orthorhombic AgNbRb2Se4 in Fddd
functional: r2SCAN
volume: 33 Å³/atom
observed: volume 32.20 Å³/atom (diffraction)

hexagonal InO3Y in P63cm
functional: r2SCAN+rVV10
volume: 14 Å³/atom
observed: volume 13.86 Å³/atom (diffraction)

Ti3MoNi in Cmcm
functional: r2SCAN
volume: 15 Å³/atom

MnTaO4 in P21/c
functional: r2SCAN
volume: 11 Å³/atom

monoclinic O6ScV2 in P21/c
functional: r2SCAN+U
volume: 10 Å³/atom

monoclinic Bi4Sb3Te in Pm
functional: r2SCAN+rVV10
volume: 33 Å³/atom

monoclinic O6SbScSr2 in P21/c
functional: HSE06
volume: 13 Å³/atom

tetragonal Ag2Cu2O3 in I41/amd
functional: r2SCAN
volume: 13 Å³/atom
observed: volume 13.22 Å³/atom (diffraction)

Pd2Ag2Al in I4/mmm
functional: r2SCAN
volume: 16 Å³/atom

tetragonal Ga2S2Te in I41md
functional: r2SCAN
volume: 26 Å³/atom

orthorhombic BiIO2Sr in Cmcm
functional: r2SCAN+rVV10
volume: 23 Å³/atom
observed: volume 22.80 Å³/atom (diffraction)

orthorhombic LaMg4Pd in Pmma
functional: r2SCAN
volume: 24 Å³/atom